| Compound | Symmetry | Method | Calculated bandgap [eV] | experimental value |
|---|---|---|---|---|
| Ga3P2Sb | I-4m2 | DFT (PBE) | 0.35 | Ga3P2Sb (alloy, F-43m): band gap = 1.7 eV (film, spectroscopic ellipsometry) |